Simulation summary

compound & space group & system & method & remark & result & experiment \\
\hline
Al$_2$Co$_5$V & R-3m, No. 166 & - & HSE06 & - & calculated band gap 0.00 eV & - \\
Co$_3$Ni & P-6m2, No. 187 & under 8 GPa & TPSS & - & net spin moment 1.38 μB per atom & - \\
PtRh$_4$Si$_2$ & R-3m, No. 166 & - & HSE06 & - & C33 228.3 GPa; C44 106.7 GPa; Poisson's ratio (Voigt–Reuss–Hill average) 0.406; v$_L$ (polycrystal) 5.055 km s⁻¹; polycrystalline transverse sound velocity 2.010 km s⁻¹; θ$_D$ from elastic constants 280.6 K & - \\
BaKP & F-43m, No. 216 & +1.2% (110) biaxial strain & r²SCAN & - & calculated minimum direct energy gap 1.530 eV & - \\
HfN$_2$Ti$_3$ & P4mm, No. 99 & - & PBEsol & - & mean atomic volume 12.8 Å^3/atom & - \\
pyrochlore lanthanum stannate & - & uniaxial strain ε = -3% along [001] & PET-OMAD-S (machine-learned potential) & - & mean atomic volume 14.0 Å^3/atom & - \\
Co$_2$FeSi & Fm-3m, No. 225 & - & BEEF-vdW & - & θ$_D$ from elastic constants 518.4 K & - \\
OSSb & I4/mmm, No. 139 & - & PBEsol & - & mean atomic volume 17.0 Å^3/atom & - \\
HgPb$_3$Te$_4$ & R-3m, No. 166 & - & GFN1-xTB (tight binding) & - & mean atomic volume 29.4 Å^3/atom & - \\
In2Al3As4Sb & Imm2 & - & r²SCAN & - & a-axis lattice constant 4.203 Å; unit-cell parameter b 21.01 Å; c 5.952 Å; density 4.626 g/cm³; average nearest-neighbor distance 2.507 Å & - \\
CoPt$_7$ & I4/mmm, No. 139 & -0.8% (001) biaxial strain & SOGGA & - & DOS within ~0.2 eV of E$_F$ 1.350 states/eV per atom; spin polarisation near the Fermi level -21.03 %; largest on-site spin moment 2.012 μB; energy difference ΔE with respect to the unstrained lattice 2.228 meV per atom; mean in-plane stress (negative in compression) -3.015 GPa & - \\
Ir$_2$ZnZr$_2$ & P4/mbm, No. 127 & - & r²SCAN & doubtful & average nearest-neighbor distance 2.725 Å & - \\
V2AgO6 & P-1 & at 4 GPa & PBEsol & - & mean atomic volume 11.0 Å^3/atom & - \\
PtV & P4/mmm, No. 123 & - & PET-OMat-S (machine-learned potential) & - & mean atomic volume 14.3 Å^3/atom & volume = 14.08 Å³/atom (diffraction) \\
Ni$_2$Pt$_7$ & P-31m, No. 162 & alternating spin-up and spin-down (11-20) planes & PBEsol & - & mean atomic volume 14.2 Å^3/atom & - \\
EuMgBi2 & I4/mmm & - & r²SCAN & - & mean atomic volume 30.6 Å^3/atom & - \\
Al2SeS & Cm & - & TASK & doubtful & conduction-band effective mass 0.53 mₑ & - \\
C$_5$H$_{12}$Te$_4$ & I-4, No. 82 & - & rev-vdW-DF2 & - & calculated minimum direct energy gap 2.307 eV & - \\
Al$_2$GaPd$_3$Zr$_3$ & Amm2, No. 38 & - & r²SCAN & - & enthalpy of formation -0.81 eV atom⁻¹ & - \\
Al$_6$AsP$_5$ & Cm, No. 8 & uniaxial strain ε = -2% along [001] & LAK & - & directional harmonic mean hole mass ⟨1/m$_h$*⟩⁻¹ 0.391 mₑ & - \\
BeCd$_3$S$_2$Te$_2$ & Pm, No. 6 & - & r²SCAN & - & mean atomic volume 26.9 Å^3/atom & - \\
MnPt$_5$Sb & P4/mmm, No. 123 & - & HSE06 & - & calculated band gap 0.00 eV & - \\
BrCu$_3$I$_2$ & Imm2, No. 44 & - & PET-OMAD-S (machine-learned potential) & without LO-TO splitting & highest-frequency Γ mode without LO–TO splitting 168 1/cm & - \\
Pd$_2$Pt$_6$Ru & Immm, No. 71 & - & AM05 & - & spin polarisation near the Fermi level 0.87 % & - \\